orthorhombic WCrN2 (Pmm2, #25), +2% [010] uniaxial strain, lateral dimensions fixed by PBEsol => average nearest-neighbor distance 2.101 Å, shortest N–neighbor distance in the first coordination shell 2.096 Å, maximum distance from N to its first-shell neighbors 2.145 Å
tetragonal GaCuNiTi (P4mm, #99) by PW91 => density of states within about 0.2 eV of the Fermi energy 0.516 states/eV per atom, mean magnitude of the group velocity on the Fermi surface 3.613 10⁵ m/s
Sc2InAlN4 (P3m1) by B3LYP => calculated energy band gap 3.14 eV
Ce2ZrO6 (P-3m1) by PBE => calculated smallest valence-to-conduction band gap at the same k-point 1.927 eV
orthorhombic Ni2Pt3Co3 (Pmm2, #25) by PET-OMat-S (machine-learned potential) => E_form -0.08 eV atom⁻¹
B3P2As (I-4m2), -0.5% uniaxial strain along [100] by MACE-MPA-0+D3(BJ) (machine-learned potential) => ΔE vs. the undeformed cell 0.228 meV per atom, uniaxial stress (+ tensile, − compressive) -1.201 GPa
AuAgZn6 (R-3m), at 2.5 GPa by PBE => calculated energy band gap 0.00 eV
PbSrTi2O6 (P4/mmm), +3% shear strain between [110] and [001] by PBE => ΔE vs. the undeformed cell 3.414 meV per atom, shearing stress 3.020 GPa
tetragonal MgKSb (P4/nmm, #129), -2% (001) biaxial strain by PBE (remark: without LO-TO splitting) => ω_max(Γ) 268 cm⁻¹
HfTiO4 (P-4m2) by SevenNet-l3i5 (machine-learned potential) => lowest q = 0 optical phonon frequency ν_opt (minus sign if imaginary) -113.6 cm⁻¹
rhombohedral BaHfSbBi (R3m, #160) by PET-MAD-S 1.6 (machine-learned potential) => mean atomic volume 33.3 Å3/atom
monoclinic Pt4S3Se3Te2 (Pm, #6), under uniaxial strain of +4.5% in the [100] direction by LDA (remark: doubtful: it includes the strain energy of another functional's geometry) => ΔE vs. the undeformed cell 6.826 meV per atom
K2CoSe2 (Ibam), spins alternating (110) planes by PBEsol => density of states within about 0.4 eV of the Fermi energy 0.628 states/eV per atom, max. atomic spin moment m_s 2.123 μ_B, relative energy (reference: run with ferromagnetic initial moments) -6.93 meV per Co atom
cubic Rb4Br3Cl (Pm-3m, #221) by PET-OMAD-S (machine-learned potential) (remark: without LO-TO splitting) => ω_max(Γ) 94 cm⁻¹
orthorhombic Mo3TaSe8 (Imm2, #44), -0.5% (010) biaxial strain by PBE+D3(BJ) => ΔE vs. the undeformed cell 0.753 meV per atom, half-trace of the in-plane stress tensor (compression negative) -1.086 GPa
Sm5Ni17Si8 (Amm2) by PBE => mean atomic volume 14.4 Å3/atom
hexagonal In4Ni2Pt2Lu (P6_3/mmc, #194) by PBE => mean atomic volume 19.1 Å3/atom
rhombohedral Sn2Si3Ge5 (R3m, #160), shear strain of +6.75% between the [010] and [001] directions by SevenNet-l3i5 (machine-learned potential) => ΔE vs. the undeformed cell 9.100 meV per atom, shearing stress 1.740 GPa
hexagonal CrTa2N3 (P-62m, #189), pressure: 9 GPa by PBEsol => density of states within about 0.2 eV of the Fermi energy 0.310 states/eV per atom, electron spin polarization in an energy window around E_F 60.86 %, max. atomic spin moment m_s 1.573 μ_B
CsAu3O2 (P-3m1) by PBEsol => hole eff. mass (directional harmonic avg.) 0.637 m_e
hexagonal Rh6ScAsP3 (P-6, #174) by MACE-MPA-0 (machine-learned potential) => VRH shear modulus G 42.39 GPa, Young's modulus E in the Hill approximation 118.0 GPa, elastic constant C11 282.7 GPa, elastic constant C12 122.9 GPa, elastic constant C13 144.8 GPa, elastic constant C33 242.6 GPa
trigonal TiS2 (P-3m1, #164) by PBE+D3(BJ) => mean atomic volume 17.9 Å3/atom [observed: volume 18.96 Å³/atom (diffraction)]
4H-SiC (P6_3mc, #186), +3.6% (0001) biaxial strain by PBE0@PBE => calculated energy band gap 3.50 eV [observed: unstrained SiC (4H, P63mc): band gap 3.1 eV (298 K)]
cubic Cu2Ru (Fm-3m, #225) by PBEsol => max. atomic spin moment m_s 1.343 μ_B
trigonal Hf2SSe3 (P3m1, #156) by PBE+D3(BJ) => VRH shear modulus G 27.30 GPa, Young's modulus E in the Hill approximation 66.00 GPa, elastic constant C11 127.6 GPa, elastic constant C12 24.89 GPa, elastic constant C13 8.96 GPa
ZB GaAs by PBEsol => a-axis lattice constant 5.663 Å, ρ 5.291 g/cc, average nearest-neighbor distance 2.452 Å [observed: a = 5.653 Å (cubic zinc blende, XRD peak at bulk reference position), density 5.31 g/cm³ (zincblende, 300 K)]
monoclinic TiGeSi (C2/c, #15), -1.6% (001) biaxial strain by PBE => density of states within about 0.2 eV of the Fermi energy 0.364 states/eV per atom
rhombohedral MgSrF4 (R-3m, #166) by PBEsol => ρ 4.017 g/cc, average nearest-neighbor distance 2.190 Å, a-axis lattice constant 3.871 Å, cell parameter along the c axis 17.95 Å, mean Mg-site bond distance (CN = 8) 2.236 Å [observed: MgSrF4 (Cmcm): density 3.9 g/cm³ (X-ray density, X-ray powder diffraction)]
cubic Ni2Fe (Fd-3m, #227) by PBEsol => magnetic moment per atom 1.38 μB per atom [observed: Ni2Fe (alloy, Fm-3m): saturation moment per atom 1.444 μB (2 K, SQUID)]
tetrataenite (FeNi), +2% (001) biaxial strain by LDA => density of states within about 0.2 eV of the Fermi energy 0.698 states/eV per atom, mean magnitude of the group velocity on the Fermi surface 4.025 10⁵ m/s, electron spin polarization in an energy window around E_F -39.40 %, max. atomic spin moment m_s 2.505 μ_B [observed: unstrained Fe0.5Ni0.5 (alloy, Fm-3m): ordered moment 2.6 μB (for Fe, neutron diffraction and magnetometry)]
Pd (Fm-3m) by EAM (force field) => VRH shear modulus G 49.37 GPa, Young's modulus E in the Hill approximation 136.6 GPa, elastic constant C11 232.8 GPa, elastic constant C12 175.7 GPa, elastic constant C44 71.29 GPa, VRH Poisson's ratio 0.383 [observed: shear modulus 44.1 GPa (polycrystal, 293 K), Young's modulus 121 GPa (isotropic mean value), C11 222.13 GPa (single crystal, 293 K, ultrasonic), C12 176.1 GPa (fcc, 0 K), C44 72 GPa (fcc, 300 K), Poisson's ratio 0.394 (fcc)]
monoclinic TaLaSr2As4 (C2/m, #12), under uniaxial strain of +1% in the [010] direction by PET-MAD-S 1.6 (machine-learned potential) => mean atomic volume 26.4 Å3/atom